In the lab, VCoSi (Pnma) shows a volume of 12.23 Å³/atom (293 K, diffraction). VCoSi in F-43m was studied in PBE, where its volume per atom equals 13 Å³ per atom.
TaNbSe3 in P21/m (-1.5% uniaxial strain along [010]) was studied in PBE, where its DOS near E_F (about ±0.2 eV) equals 0.426 states/eV per atom, its strain-induced change in total energy equals 1.745 meV/atom and its tension-positive uniaxial stress equals -1.896 GPa.
Experiment gives Cu2SnS3 (Cc) a = 6.653, b = 11.537, c = 6.665 Å (single crystal, single-crystal X-ray diffraction, on the paper's own axes) and a density of 4.708 g/cm³ (monoclinic, single crystal, X-ray density). monoclinic Cu2SnS3 was studied in PBEsol, where its cell parameter a equals 6.596 angstrom, its b-axis lattice constant equals 11.42 angstrom, its c equals 6.620 angstrom, its crystal density equals 4.840 g cm⁻³, its mean nearest-neighbour distance equals 2.295 angstrom and its β (conventional cell) equals 109.7 °.
rhombohedral Ca2LaFeO6 in R-3 was studied in PBE, where its magnetic moment equals 0.3 μB per atom.